DFT results

NaCrF$_{4}$ (space group #14) / PBEsol+DMFT at 600 K / magnetic ions' share of the states at the poorer edge of the gap by DMFT, taken as 0 if there is no gap or a wide band sets it: 87 %
Mn$_{2}$ZnN (space group #63), (110) surface plane / r²SCAN / surface energy: 1.02 J/m²
Y$_{5}$Ge$_{6}$ (space group #63) / r2SCAN+rVV10 / volume: 22.1 Å³ per atom
Zr$_{4}$N$_{3}$ (space group #12) / r²SCAN / shear modulus: 110.9 GPa / Young's modulus: 283 GPa
SrGeSe$_{2}$ (space group #9) / r2SCAN+rVV10 / bulk modulus: 29 GPa
AgCoF$_{6}$ (space group #2) / the RPA on the spins' coupling (on r2SCAN+U's orbitals) (remark: too small to rank the orders) / lead of parallel spins by the RPA: 1 meV per magnetic atom
Pd$_{3}$Ge (space group #140) / r²SCAN / density: 10.93 g/cm³ / energy above competing phases: 21 meV/atom / cohesive energy: 4.46 eV/atom / states at Fermi level: 0.15 per eV per atom
MgRh$_{2}$Sn (space group #225) / r²SCAN / energy of formation: -0.67 eV per atom
ZrSe$_{2}$S (space group #11) / r2SCAN+rVV10 / energy of formation: -1.33 eV per atom
GdCo4Sn6 (space group I-42m) / r²SCAN / net moment: 0.80 μB per atom
AgPbF6 (space group P-1) / HSE06 / calculated band gap: 2.78 eV
Hf4CN3 (space group P63/mmc) / r²SCAN / bulk modulus: 267 GPa
Ca5P3H (space group P63/mcm), ion: H, by: vacancy, directions: 1 / r2SCAN+rVV10 (on a learned potential's structures, which DFT didn't relax again where its forces were small, with any size correction from that potential's own relaxations) / migration barrier for H by vacancies along the easiest path: 0.42 eV
Lu$_{6}$WO$_{12}$ (space group #148), (21$\bar{3}$1) surface plane / r²SCAN / surface energy: 1.13 J/m²
Sr2CuF6 (space group Cmce), double counting: following, bands: r2scan, kelvin: 600 / r2SCAN+DMFT at 600 K, paramagnetic / paramagnet's largest lasting local moment along one axis by DMFT: 0.94 μB / largest instantaneous local moment along one axis by DMFT: 0.97 μB
Sr$_{5}$Ti$_{5}$O$_{13}$ (space group #83), double counting: following, bands: r2scan, kelvin: 600 / r2SCAN+DMFT at 600 K, paramagnetic / paramagnet's gap by DMFT: 0.0 eV / lasting local moment by DMFT: 0.51 μB / instantaneous local moment by DMFT: 1.384 μB
As$_{2}$TeSe$_{2}$ (space group #14) / diffusion Monte Carlo on cohesion (with LDA's fixed nodes, against r2SCAN+rVV10) / correction by diffusion Monte Carlo to the cohesive energy: -0.14 eV per atom
Li$_{6}$PdZn$_{2}$ (space group #166), (11$\bar{2}$0) surface plane / r²SCAN / surface energy: 0.68 J/m²
Sr$_{3}$Si$_{2}$As$_{4}$ (space group #15) / HSE06 / calculated band gap: 1.49 eV
A15 V$_{3}$Ge (space group #223), (310) surface plane / r²SCAN / surface energy: 2.36 J/m²
CaCu5-type YCu$_{5}$ / the RPA on the volume (on r2SCAN's orbitals) / volume by the RPA: 14.72 Å³ per atom [measured: volume 14.76 Å³/atom (diffraction)]
RbAuTe (space group #194) / the relaxation of a second structure type (r2SCAN+rVV10) / calculated change of the functional's gap to the half-Heusler form: 0.00 eV / change of volume to the half-Heusler form: -3.7 %
Mn$_{4}$Fe$_{2}$Ga$_{3}$ (space group #164) / r²SCAN / shear modulus: 45 GPa / Young's modulus: 118 GPa
4H-barium ruthenium trioxide (space group #194) / r²SCAN / volume: 13.7 Å³ per atom [measured: BaRuO3 (R-3m): volume 13.78 Å³/atom (diffraction)]